Simulation summary

Compound & Symmetry & System & Method & Result & lab value \\
\hline
AlB2-type NbB$_{2}$ & P6/mmm, hexagonal & -2% uniaxial strain along [11-20] & DFT (r2SCAN) & DOS near E$_{F}$ (about ±0.2 eV) 0.338 states/eV per atom; average electron speed at the Fermi level 8.482 10⁵ m/s; Drude plasma energy ħω_p averaged over directions 8.796 eV; directionally averaged resistivity–mean free path product 5.897 10⁻¹⁶ Ω m²; strain energy per atom 6.294 meV atom⁻¹; σ$_{uniaxial}$ (tensile > 0) -11.07 GPa & - \\
hcp Re & P6$_{3}$/mmc, hexagonal & - & DFT-PBEsol & phonon-limited in-plane resistivity ρ$_{ab}$ at 300 K 14.05 micro-ohm cm; phonon-induced electrical resistivity in the c direction at 300 K 9.928 micro-ohm cm; λ$_{e}$-ph 0.676; mean free path l$_{e}$ of conduction electrons at 300 K 5.585 nm & resistivity 21.02 μΩ cm (hcp, single crystal, in the basal plane, 300 K), resistivity 17.63 μΩ cm (hcp, single crystal, along c, 300 K), electron–phonon coupling constant 0.46 (by McMillan's formula, McMillan formula from Tc and Debye temperature) \\